DFT results

sodalite-type LaB3C3
functional: PBE0
DFT-PBE0 energy gap Eg: 1.98 eV

BaZnO2 in Cmcm, no. 63
functional: PBE0
DFT-PBE0 energy gap Eg: 3.40 eV

SbB2H6Br3 in Cm, no. 8
functional: PBE0
DFT-PBE0 energy gap Eg: 3.69 eV

alpha-LaB3O6
functional: PBE0
DFT-PBE0 energy gap Eg: 8.17 eV

Cs2(NH2)F in Cm, no. 8
functional: PBE0
DFT-PBE0 energy gap Eg: 4.69 eV

AgIO3 in Pnma, no. 62
functional: PBE0
DFT-PBE0 energy gap Eg: 4.25 eV
measured: AgIO3 (Pca21): band gap 3.4 eV (approximate value)

SbAsO4 in P21/m, no. 11
functional: PBE0
DFT-PBE0 energy gap Eg: 5.43 eV

ScOF in Pca21, no. 29
functional: PBE0
DFT-PBE0 energy gap Eg: 7.14 eV

LiBO2 in P21/c, no. 14
functional: PBE0
DFT-PBE0 energy gap Eg: 8.21 eV
measured: optical gap 7.56 eV (vacuum-UV transmission cutoff)

RbGaSi2O6 in C2221, no. 20
functional: PBE0
DFT-PBE0 energy gap Eg: 6.89 eV

CaMg3(CO3)4 in R32
functional: PBE0
DFT-PBE0 energy gap Eg: 7.82 eV

Y2O3 in R-3c, no. 167
functional: PBE0
DFT-PBE0 energy gap Eg: 6.77 eV
measured: Y2O3 (cubic, Ia-3): band gap 5.6 eV

NaBaBr3 in Cmcm, no. 63
functional: PBE0
DFT-PBE0 energy gap Eg: 6.10 eV

Rb2TeI2Cl4 in P-1
functional: PBE0
DFT-PBE0 energy gap Eg: 3.14 eV

Y2O2S in P63/mmc, no. 194
functional: PBE0
DFT-PBE0 energy gap Eg: 4.70 eV
measured: Y2O2S (P-3m1): band gap 4.8 eV

NaTeO2F in Pnma
functional: PBE0
DFT-PBE0 energy gap Eg: 5.51 eV

cristobalite-type PON in I212121, no. 24
functional: PBE0
DFT-PBE0 energy gap Eg: 7.51 eV

Ra2SrCl6 in P-3m1, no. 164
functional: PBE0
DFT-PBE0 energy gap Eg: 7.06 eV

Cs2P2Se6 in Immm, no. 71
functional: PBE0
DFT-PBE0 energy gap Eg: 2.50 eV

CsSrCl3 in Pnma, no. 62
functional: PBE0
DFT-PBE0 energy gap Eg: 7.50 eV

RbGaGe2O6 in C2221, no. 20
functional: PBE0
DFT-PBE0 energy gap Eg: 5.86 eV